Calculated properties

Compound & Space group & measured & Method & Remark & Formation energy per atom [eV per atom] \\
\hline
ZrWTiC$_2$ & R3m, rhombohedral & - & SCAN & doubtful: it includes the strain energy of another functional's geometry & -0.63 \\
VNb$_3$TaN$_5$ & Cm, monoclinic & - & GGA-PBE & doubtful: it includes the strain energy of another functional's geometry & -1.18 \\
Al$_3$GaIn$_2$Sb$_6$ & P3m1, trigonal & - & GGA-PBE & - & -0.13 \\
AgPdPtCo & Pmmm, orthorhombic & - & PET-OMat-S (machine-learned potential) & - & 0.12 \\
CdSr$_2$TeO$_6$ & C2/m, monoclinic & - & r²SCAN & doubtful: it includes the strain energy of another functional's geometry & -2.21 \\
WTaCN & R3m, rhombohedral & - & rSCAN & doubtful: it includes the strain energy of another functional's geometry & -0.43 \\
Al$_2$In$_4$P$_3$N$_3$ & Cm, monoclinic & - & PET-OMat-S (machine-learned potential) & - & -0.21 \\
AlCd$_3$ & P-6m2, hexagonal & - & GGA-PBE & - & 0.09 \\
SnCs$_4$S$_4$ & P-43m, cubic & - & PET-MAD-S 1.6 (machine-learned potential) & - & -1.21 \\
TaLiO$_3$ & P4/mbm, tetragonal & TaLiO3 (hexagonal, R3c): formation enthalpy = -1419.2 kJ/mol (298 K) & SevenNet-l3i5+D3(BJ) (machine-learned potential) & - & -2.65 \\
Hf3ZrN2 & Immm & - & GGA-PBEsol & doubtful: it includes the strain energy of another functional's geometry & -1.39 \\
In$_3$PAs$_2$ & I-4m2, tetragonal & - & SCAN & doubtful: it includes the strain energy of another functional's geometry & -0.32 \\
InTlS$_2$-III & - & - & AM05 & doubtful: it includes the strain energy of another functional's geometry & -0.48 \\
ordered Hf$_{0.5}$Ti$_{0.5}$ & C2, monoclinic & - & PET-OMAD-S (machine-learned potential) & - & 0.03 \\
Cd$_6$SSe$_2$Te$_3$ & C2/m, monoclinic & - & GGA-PBEsol & - & -0.35 \\
NbHfC$_2$ & P4/mmm, tetragonal & - & vdW-DF & - & -0.89 \\
Pt$_2$Si$_3$C$_3$Sn$_2$ & R3m, rhombohedral & - & PET-OMat-S (machine-learned potential) & doubtful: it includes the strain energy of another functional's geometry & 0.09 \\
CdPbTe$_2$O$_6$ & Pm, monoclinic & - & MACE-MPA-0 (machine-learned potential) & - & -1.20 \\
Tl$_3$ScC$_3$ & P6$_3$/mmc, hexagonal & - & PET-OMat-S (machine-learned potential) & - & 1.05 \\
InAlYN$_3$ & P3m1, trigonal & - & r2SCAN+rVV10 & - & -1.00 \\
Zr$_2$SnBaO$_6$ & Pmm2, orthorhombic & - & GGA-PBE & - & -2.87 \\
NiRuGeSi & Pmn2$_1$, orthorhombic & - & GGA-PBEsol & - & -0.49 \\
ordered InTe$_{0.5}$S$_{0.5}$ & Fmmm, orthorhombic & - & SevenNet-l3i5 (machine-learned potential) & - & -0.36 \\
GaAlSc$_2$SiO$_8$ & Cm, monoclinic & - & MACE-MPA-0 (machine-learned potential) & - & -2.92 \\
orthorhombic PtGe & - & formation enthalpy = -90.79 kJ/mol (direct synthesis calorimetry) & GGA-PBE & - & -0.46 \\
InCuO$_2$ & P4mm, tetragonal & - & DFT-LDA & - & -1.00 \\
ordered WS$_{1.5}$Se$_{0.5}$ & Imm2, orthorhombic & - & LAK & doubtful: it includes the strain energy of another functional's geometry & -0.76 \\
Ni$_6$PtMn & P4/mmm, tetragonal & - & GGA-PBEsol & - & -0.06 \\
InCuO & Cmme & - & r²SCAN & - & -0.54 \\
Pb4C3Ge & R3m & - & r²SCAN & doubtful: it includes the strain energy of another functional's geometry & 1.21 \\
AlHf & P-6m2, hexagonal & AlHf (Cmcm): formation enthalpy = -79.79 kJ/mol (direct synthesis calorimetry) & GGA-PBEsol & - & -0.25 \\
GaAgRe$_2$ & P4/mmm, tetragonal & - & GGA-PBEsol & - & 0.64 \\